First-principles data

Task: estimate the r²SCAN+rVV10 result for potassium tetraborate (P-1).
Answer: volume 12.6 Å³/atom
Experiment gives it a volume of 11.92 Å³/atom (diffraction).

Q: What does HSE06 give for Sr3PbSe3S (Pm-3m)?
A: The volume is 29.5 Å³/atom.

Task: estimate the r2SCAN result for Th2SbN2 (I4/mmm).
Answer: volume 22.8 Å³/atom
As measured, it has a volume of 22.25 Å³/atom (diffraction).

Q: What does r²SCAN+rVV10 give for SrMg2In2 (I4/mmm)?
A: The volume is 27.8 Å³/atom.

Q: What does r²SCAN+rVV10 give for Ta3TeSe5 (Cm)?
A: The volume is 22.9 Å³/atom.

Task: estimate the r²SCAN+D4 result for Nb2NF7 (C2/m).
Answer: volume 15.4 Å³/atom

Task: estimate the r²SCAN+U result for Li2NiCoO4 (P2/c).
Answer: volume 8.2 Å³/atom

Q: What does HSE06 give for α-NaFeO2-type SrHfN2?
A: The volume is 14.2 Å³/atom.

Task: estimate the r²SCAN+rVV10 result for C15 LaPt2 (Fd-3m).
Answer: volume 19.7 Å³/atom
In experiments on LaPt2 (Fd-3m), the volume is 19.43 Å³/atom (diffraction).

Q: What does r²SCAN+rVV10 give for K5CdAs2 (P-3m1)?
A: The volume is 42.2 Å³/atom.

Task: estimate the r2SCAN result for defect chalcopyrite mercury gallium telluride.
Answer: volume 32.7 Å³/atom

Task: estimate the r²SCAN+rVV10 result for Rb4MnZr2Cl12 (R-3m).
Answer: volume 27.3 Å³/atom